Calculated properties

compound, symmetry, case, experimental value, theory, remark, electron effective mass [m₀]
CsKSn2P2, P3m1, 1 + 1 superlattice, -, DFT-r2SCAN, -, 0.15
CuAu-type InGaP2, -, -, "InGaP2 (alloy, F-43m): electron mass 0.092 m_e (film, optically detected cyclotron resonance)", DFT-PBEsol, -, 0.08
ZrSnS2Se2, P2221, 2 + 2 superlattice, -, DFT (LDA), -, 0.57
LiNbO3-type LiTaO3, -, -, -, DFT-r2SCAN, doubtful, 0.99
MgCdGe2As4, I-4, 1 + 1 superlattice, -, SCAN, -, 0.05
hexagonal Y2O3, P-3m1, -, -, DFT-PBE, -, 0.77
MgCd3Se2S2, Cmm2, 1 + 1 superlattice, -, WC, -, 0.12
In2GaAlAs4, Pmm2, -, -, GLLB-SC, -, 0.06